Computed values

According to PBE, LiFeSn₄ (I4/mcm) has a maximum site-projected spin moment of 1.380 Bohr magnetons.
According to PBEsol, ordered Sc₀.₅Al₀.₅N (R3̄m) (+1% biaxial strain parallel to (101̄0)) has a harmonic mean of the directional hole effective masses of 0.485 m0, a strain energy Es of 2.908 meV per atom and a direction-averaged in-plane stress σip (positive for tension) of 4.928 GPa.
At the MACE-MPA-0 (machine-learned potential) level, PtNi₅ (P2/m) (uniaxial strain ε = +0.75% along [010]) shows a mean atomic volume of 12 A^3/atom.
According to PBEsol, Cd2SeTe (Cm) (-2% biaxial strain in the (001) plane) has a maximum distance from Te to its first-shell neighbors of 2.794 Å and a strain component in the direction normal to (001) of 1.702 %.
According to PET-MAD-S 1.6 (machine-learned potential), NaBeAs (F4̄3m) has a mean atomic volume of 16 A^3/atom. Experimentally, NaBeAs (P63/mmc) has a volume of 18.85 Å³/atom (diffraction).
At the MACE-MPA-0 (machine-learned potential) level, Ca2In2O5 (Ima2) shows a softest optical mode frequency at q = 0 (negative if unstable) of -40.11 cm^-1.
According to MACE-MPA-0 (machine-learned potential), ordered Na₀.₅Li₀.₅TaSe₃ (R3) has a mean atomic volume of 24 A^3/atom.
At the PBEsol level, FePd₂Pt (Pmmm) shows a magnetization M of 1.0 μB per atom.